{"formula": "Cd2HgZnTe4", "sg": "P3m1", "xc": "GGA-PBEsol", "elastic constant C33 [GPa]": 76.50, "elastic constant C44 [GPa]": 13.25, "Poisson's ratio (Hill average)": 0.339, "longitudinal speed of sound in a polycrystal [km/s]": 3.157, "transverse speed of sound in a polycrystal [km/s]": 1.559, "elastic Debye temperature [K]": 163.1}
{"formula": "Al3B2As5", "sg": "R3m", "case": "-1.2% biaxial strain in the (10-10) plane", "xc": "HSE", "remark": "without LO-TO splitting", "highest zone-center phonon [cm⁻¹]": 693}
{"formula": "V₄Ta₂CN₂", "sg": "C2", "xc": "SevenNet-0 (machine-learned potential)", "remark": "without LO-TO splitting", "highest zone-center phonon [cm⁻¹]": 582}
{"formula": "Ti-Au-In compound TiAuIn", "sg": "F4̄3m", "case": "biaxially strained by +3% in the (001) plane", "xc": "GGA-PBEsol", "calculated band gap [eV]": 0.29}
{"formula": "Ti-Ta-Al compound Ti₂TaAl₃", "sg": "Cmmm", "xc": "GGA-PBEsol", "lowest optical phonon at the zone centre (negative if imaginary) [cm⁻¹]": 190.7}
{"formula": "Ba₂Mn₄PbGe₃ (barium manganese lead germanide)", "sg": "Amm2", "xc": "PET-OMat-S (machine-learned potential)", "remark": "doubtful: it relaxed to a cell whose proportions differ from the given one's by over 8%", "formation energy [eV per atom]": -0.17}
{"formula": "Au₂InGaS₄ (gold indium gallium sulfide)", "sg": "I4̄", "case": "with the lattice vectors of Ag₂InGaS₄", "xc": "HSE", "calculated smallest direct gap [eV]": 0.643}
{"formula": "w-boron nitride", "case": "uniaxial [11̄00] strain of +1.2%", "xc": "GFN1-xTB (tight binding)", "energy relative to the unstrained cell [meV/atom]": 2.264, "uniaxial stress, positive in tension [GPa]": 10.18}
{"formula": "Ru-Au compound RuAu", "sg": "P3̄m1", "xc": "PET-OMAD-S (machine-learned potential)", "elastic constant C44 [GPa]": 41.41, "Poisson's ratio (Hill average)": 0.354, "longitudinal speed of sound in a polycrystal [km/s]": 4.324, "transverse speed of sound in a polycrystal [km/s]": 2.057, "elastic Debye temperature [K]": 278.1}
{"formula": "Rb₂MgCdF₆ (rubidium magnesium cadmium fluoride)", "sg": "Fm3̄m", "case": "biaxially strained by +1.5% in the (001) plane", "xc": "HSE06+BSE", "binding energy of the lowest direct exciton [eV]": 1.666, "energy of the lowest bright exciton [eV]": 6.052, "refractive index at 589 nm with excitons": 1.553}
{"formula": "gallium chloride", "sg": "P1̄", "case": "external pressure of 1.5 GPa", "xc": "HSE06+D3", "lowest optical phonon at the zone centre (negative if imaginary) [cm⁻¹]": 47.64}
{"formula": "Rb2ZrCl6", "sg": "R-3", "xc": "PET-MAD-S 1.6+D3(BJ) (machine-learned potential)", "volume [Å³ per atom]": 28.6, "experimental value": "Rb2ZrCl6 (Fm-3m): volume = 29.29 Å³/atom (diffraction)"}
{"formula": "ZrTi2TaN4", "sg": "P2/m", "xc": "GGA-PBEsol", "volume [Å³ per atom]": 10.2}
{"formula": "Cu₂HgPbS₄ (copper mercury lead sulfide)", "sg": "I4̄2m", "xc": "PET-OMat-S (machine-learned potential)", "remark": "without LO-TO splitting", "highest zone-center phonon [cm⁻¹]": 273}
{"formula": "Sr-Au-Al-Sn compound SrAu₂AlSn", "sg": "Imm2", "xc": "GGA-PBEsol", "remark": "without LO-TO splitting", "highest zone-center phonon [cm⁻¹]": 334}
{"formula": "B₂NP", "sg": "P4̄m2", "case": "biaxially strained by -3% in the (110) plane", "xc": "evGW0@r2SCAN", "calculated band gap [eV]": 2.03}